## Zr<sub>5</sub>WZn<sub>2</sub> in #139
CHGNet 0.3.0 (machine-learned potential) results
volume: 20.0 Å3/atom

## RuIr<sub>2</sub>Si<sub>2</sub> in #164
r²SCAN results
volume: 14.0 Å3/atom

## Mo<sub>2</sub>NiPt in #25, external pressure of 4 GPa
EAM (force field) results
volume: 14.4 Å3/atom

## TaPt2Ni in I4/mmm
PBEsol results
volume: 14.3 Å3/atom

## Hf3FeCo2 in P-3m1
PBEsol results
volume: 15.2 Å3/atom

## TiSnPtSe<sub>6</sub> in #156, -1% uniaxial strain parallel to [1-100]
LDA results
volume: 21.9 Å3/atom

## Pt<sub>4</sub>AuNi<sub>5</sub> in #123
LDA results
remark: doubtful
volume: 12.6 Å3/atom

## YScO4 in Cm, +1% biaxial strain in the (001) plane
PBEsol results
volume: 11.7 Å3/atom

## cubic BaFeO<sub>3</sub> in #221, +2.4% uniaxial strain parallel to [111]
PBEsol results
volume: 12.1 Å3/atom
lab value: unstrained BaFeO3 (R3m): volume 13.08 Å³/atom (293 K, diffraction)

## Co<sub>2</sub>NiAl in #123
MACE-MPA-0 (machine-learned potential) results
volume: 11.3 Å3/atom

## CdHgS<sub>2</sub> in #33, biaxial ε<sub>∥</sub> = +1.5%, (001) plane
HSE06 results
volume: 26.2 Å3/atom

## orthorhombic benzene (C<sub>6</sub>H<sub>6</sub>)
HSE06+D3(BJ) results
volume: 9.5 Å3/atom
lab value: volume 10.30 Å³/atom (150 K, diffraction)

## Pd<sub>2</sub>In in #12
HSE06 results
volume: 16.5 Å3/atom

## BaGa<sub>4</sub>O<sub>7</sub> in #31, biaxial ε<sub>∥</sub> = -1%, (001) plane
HSE06 results
volume: 14.6 Å3/atom

## HfTa2VO8 in C222, at 6 GPa
MACE-MPA-0 (machine-learned potential) results
volume: 12.9 Å3/atom

## MnCu4Sn in R3m
r²SCAN results
volume: 13.8 Å3/atom